Relaxed structures from a DFT study of Cl on Te's site in GeTe (R3m)

They can include metastable forms and reference structures, such as a clean host or a free molecule. Learned potentials proposed many of the starting structures, and made any amorphous part.

A periodic cell (ClGe25Te24, charge -1), relaxed in r2SCAN+rVV10:
50
Lattice="0 0 -10.8076 10.4285 6.0209 -3.6025 0 -12.0418 -3.6025" pbc="T T T"
Te 8.273 -7.247 -16.457
Ge 6.273 -8.417 -14.559
Ge 8.324 -4.837 -14.496
Cl 10.115 -6.093 -13.027
Te 4.139 -2.359 -12.974
Te 0.008 -9.63 -12.889
Te 2.092 -5.993 -12.934
Te 6.241 -6.032 -12.915
Te 8.363 -2.41 -12.936
Te 6.237 1.227 -12.903
Te 4.071 -9.683 -12.804
Ge 2.158 -10.793 -11
Ge 10.397 3.513 -10.981
Ge 0.004 -7.294 -10.86
Ge 4.185 -7.204 -10.882
Ge 8.303 -7.238 -10.893
Ge 4.154 0.048 -10.895
Ge 2.071 -3.604 -10.839
Ge 6.282 -3.646 -10.823
Ge 8.3 0.016 -10.844
Te 2.092 -8.426 -9.323
Te 6.254 -8.418 -9.288
Te 0.001 -4.767 -9.314
Te 4.178 -4.798 -9.316
Te 8.341 -4.821 -9.299
Te 2.073 -1.17 -9.291
Te 6.261 -1.185 -9.331
Te 8.314 2.424 -9.315
Ge 0.016 -9.598 -7.256
Ge 4.176 -9.624 -7.287
Ge 6.273 -6.052 -7.287
Ge 2.099 -6.04 -7.27
Ge 6.283 1.217 -7.287
Ge 4.14 -2.369 -7.241
Ge 8.321 -2.414 -7.231
Ge 10.411 1.262 -7.227
Te 0.009 -7.242 -5.753
Te 4.166 -7.229 -5.695
Te 2.074 -3.574 -5.744
Te 6.275 -3.61 -5.718
Te 4.169 0.033 -5.713
Te 8.347 0.028 -5.714
Te 10.412 3.641 -5.696
Te 2.088 -10.816 -5.637
Ge 2.113 -8.457 -3.677
Ge 2.11 -1.177 -3.671
Ge 6.248 -1.171 -3.675
Ge 8.32 2.461 -3.69
Ge 4.156 -4.846 -3.649
Ge 0.023 0.01 -0.083
